Computed values

Within mBJ, Na6S5O [P31m] (under biaxial strain of +3.6% in the (0001) plane, other dimensions fixed) is found to have a calculated band gap of 1.91 eV. When WS2 (layered van der Waals crystal, P63/mmc) is measured, the band gap is 1.4 eV (300 K, ionic liquid-gated ambipolar transistor transfer curves). WS2 [P63/mmc] (under biaxial strain of +1.6% in the (0001) plane, other dimensions fixed) was studied in GW (G0W0@LDA), where its calculated band gap equals 1.36 eV. Within r2SCAN+rVV10, Sn6O [P-31c] is found to have a calculated band gap of 0.00 eV. As measured, unstrained LaCuOSe (ZrCuSiAs type, P4/nmm) has a band gap of 2.8 eV. LaCuOSe [P4/nmm] (ε_[100] = -2%, uniaxial) was studied in LDA, where its calculated band gap equals 1.56 eV. BiSbSe3 [R3m] (-1.5% uniaxial deformation along [11-20], cell otherwise fixed) was studied in LDA, where its calculated band gap equals 0.00 eV. ZnSiO3 [R32] was studied in LDA, where its calculated band gap equals 3.15 eV. Within WC, IrAl2 [Fm-3m] is found to have a calculated band gap of 0.00 eV. Within HSE06@PBE, Cs4TlF5 [C2/m] is found to have a calculated band gap of 5.83 eV. Within PBEsol, Al3BN4 [Pm] is found to have a calculated band gap of 4.13 eV. Measurements on unstrained InSe (γ) find a band gap of 1.25 eV (direct, bulk). Within PBE+D3(BJ), monoclinic InSe [C2/m] (+0.75% uniaxial strain along [010]) is found to have a calculated band gap of 0.53 eV. When unstrained WSe2 (2H, P63/mmc) is measured, the band gap is 1.2 eV. 2H-WSe2 (under biaxial strain of +2% in the (0001) plane) was studied in GW (G0W0@PBE), where its calculated band gap equals 1.20 eV. Within HSE06, ScInN2 [P4/mmm] is found to have a calculated band gap of 1.67 eV.